First-principles data

formula  space group  experimental value  theory  average volume per atom [A^3/atom]
cubic titanium dioxide  Fd-3m  TiO2 (P42/mnm): volume 10.39 Å³/atom (300 K, diffraction)  r²SCAN  12.2